Calculated properties

| Formula | Space group | System | measured | Method | Remark | Result |
|---|---|---|---|---|---|---|
| Ti2Co | Fd-3m | Zr substituting for Ti (6-fold site), 1 in 16 | - | OFR2 | - | average DOS within approximately ±0.4 eV of the Fermi level 1.055 states/eV per atom |
| In3Al2As5 | C2/m | neutral As vacancy (V_As) (site 1 of 3), calculated in a cell of 30 atoms | - | hybrid DFT (HSE06) | - | average DOS within approximately ±0.4 eV of the Fermi level 0.269 states/eV per atom |
| Sc6FeZn5 | C2/m | - | - | DFT (PBEsol) | - | average DOS within approximately ±0.4 eV of the Fermi level 0.701 states/eV per atom |
| YZr2Zn | P4mm | - | - | DFT (LDA) | - | average DOS within approximately ±0.4 eV of the Fermi level 1.114 states/eV per atom |
| SrMo2Si2C | P4/mmm | - | - | DFT (PBEsol) | - | average DOS within approximately ±0.4 eV of the Fermi level 0.467 states/eV per atom |
| PdNb2S6 | C2/m | substitutional Ti on the Nb site (Ti_Nb), 1 out of 6 | - | DFT (r2SCAN) | - | average DOS within approximately ±0.4 eV of the Fermi level 0.177 states/eV per atom |
| Y2Pt8P | Cm | neutral Pt vacancy (site 4 of 5), 33-atom cell | - | DFT (r2SCAN) | - | average DOS within approximately ±0.4 eV of the Fermi level 0.441 states/eV per atom |
| Co5Ge3 | P6_3/mcm | - | - | DFT (PBEsol) | - | average DOS within approximately ±0.4 eV of the Fermi level 0.980 states/eV per atom; electron spin polarization in an energy window around E_F -33.23 %; G_VRH 49.82 GPa; VRH-averaged elastic modulus E 135.2 GPa; C11 254.1 GPa; C12 147.9 GPa |
| Ba2Ag4SbAs3 | P-4m2 | - | - | DFT (r2SCAN) | - | average DOS within approximately ±0.4 eV of the Fermi level 0.299 states/eV per atom |
| Y4TaN5 | I4 | O substituting for N (6-fold site), 1 in 20 | - | DFT (PBEsol) | - | average DOS within approximately ±0.4 eV of the Fermi level 0.231 states/eV per atom |
| HfPtPd2 | P4/mmm | neutral Hf vacancy, 32-atom cell | - | DFT (r2SCAN) | - | average DOS within approximately ±0.4 eV of the Fermi level 0.467 states/eV per atom |
| Nb4O5 | P4_2/nmc | substitutional Zr on the Nb site (Zr_Nb), 1 out of 16 | - | DFT (PBEsol) | - | average DOS within approximately ±0.4 eV of the Fermi level 0.349 states/eV per atom |
| Hf2NbWC4 | P-1 | substitutional Mn on the Nb site (Mn_Nb), 1 out of 4 | - | DFT (PBEsol) | - | average DOS within approximately ±0.4 eV of the Fermi level 0.326 states/eV per atom; electron spin polarization in an energy window around E_F -1.80 %; net μ_spin per cell 2.31 μB; maximum site-projected spin moment 2.238 μB |
| ZrVN2 | I4_1/amd | - | - | vdW-DF | not the ground state | average DOS within approximately ±0.4 eV of the Fermi level 0.639 states/eV per atom; electron spin polarization in an energy window around E_F 50.95 %; maximum site-projected spin moment 1.506 μB |
| Ta3W4Mo2 | P-3m1 | neutral Ta on the W site (Ta_W) (next to 3 Mo, 4 Ta and 1 W), calculated in a cell of 36 atoms | - | DFT (PBEsol) | - | average DOS within approximately ±0.4 eV of the Fermi level 0.540 states/eV per atom |
| LaBiRu2O6 | Imm2 | neutral O vacancy (V_O) (site 3 of 3), calculated in a cell of 30 atoms | - | DFT (r2SCAN) | - | average DOS within approximately ±0.4 eV of the Fermi level 0.332 states/eV per atom; electron spin polarization in an energy window around E_F -71.22 %; net μ_spin per cell 6 μB; maximum site-projected spin moment 0.910 μB |
| CaNbRh | P4/nmm | - | - | SOGGA | - | average DOS within approximately ±0.4 eV of the Fermi level 0.724 states/eV per atom |
| Bi3Te2Se2 | C2/m | substitutional Br on the Se site (Br_Se), x_Br = 25% | - | MS-B86bl | - | average DOS within approximately ±0.4 eV of the Fermi level 0.412 states/eV per atom |
| A15 V3Au | Pm-3n | - | - | r2SCAN+SOC | - | average DOS within approximately ±0.4 eV of the Fermi level 1.331 states/eV per atom |
| Mg2WPd9 | P4/mmm | - | - | hybrid DFT (HSE06) | - | average DOS within approximately ±0.4 eV of the Fermi level 0.367 states/eV per atom |
| Zr3FeSi3 | C2/m | - | - | TM | - | average DOS within approximately ±0.4 eV of the Fermi level 0.525 states/eV per atom |
| Y2NiAl8 | P4/mmm | neutral interstitial Al (Al_i), calculated in a cell of 33 atoms | - | r2SCAN+rVV10 | - | average DOS within approximately ±0.4 eV of the Fermi level 0.352 states/eV per atom |
| RuPd7 | Fm-3m | substitutional Mn on the Ru site (Mn_Ru), 1 out of 4 | - | DFT (PBEsol) | - | average DOS within approximately ±0.4 eV of the Fermi level 1.531 states/eV per atom; electron spin polarization in an energy window around E_F -0.87 %; maximum site-projected spin moment 3.912 μB |
| In3Se4 | R-3m | substitutional Re on the In site (Re_In) (3-fold site), 1 out of 12 | - | optB86b-vdW | - | average DOS within approximately ±0.4 eV of the Fermi level 0.307 states/eV per atom; electron spin polarization in an energy window around E_F -6.60 %; net μ_spin per cell 1.48 μB; maximum site-projected spin moment 1.083 μB |
| Nb3S4 | P6_3/m | substitutional Ag on the Nb site (Ag_Nb), 1 out of 12 | - | HISS | - | average DOS within approximately ±0.4 eV of the Fermi level 0.221 states/eV per atom |
| SrPdAu4 | P-6m2 | neutral Au vacancy (V_Au) (6-fold site), calculated in a cell of 36 atoms | - | DFT (PBEsol) | doubtful | average DOS within approximately ±0.4 eV of the Fermi level 0.251 states/eV per atom |
| MgZnSn | Cmc21 | Li substituting for Zn, 1 in 8 | - | HISS | - | average DOS within approximately ±0.4 eV of the Fermi level 0.173 states/eV per atom |
| Rh3CuAl2 | P4/mmm | - | - | r2SCAN+rVV10 | - | average DOS within approximately ±0.4 eV of the Fermi level 0.539 states/eV per atom |
| Ca2CdAg | P4/mmm | - | - | r2SCAN+SOC | - | average DOS within approximately ±0.4 eV of the Fermi level 0.672 states/eV per atom |
| La2Pd3AgP4 | P-4m2 | - | - | HSE03 | - | average DOS within approximately ±0.4 eV of the Fermi level 0.270 states/eV per atom |
| rock-salt CrN | Fm-3m | - | ordered moment 2.4 μB (for Cr, in the orthorhombic phase below the Néel point, by neutron diffraction) | r2SCAN+rVV10 | not the ground state | average DOS within approximately ±0.4 eV of the Fermi level 0.495 states/eV per atom; electron spin polarization in an energy window around E_F 84.40 %; maximum site-projected spin moment 2.605 μB |
| RuAl5 | I4/mcm | neutral interstitial Al (Al_i), calculated in a cell of 24 atoms | - | MS-B86bl | - | average DOS within approximately ±0.4 eV of the Fermi level 0.403 states/eV per atom |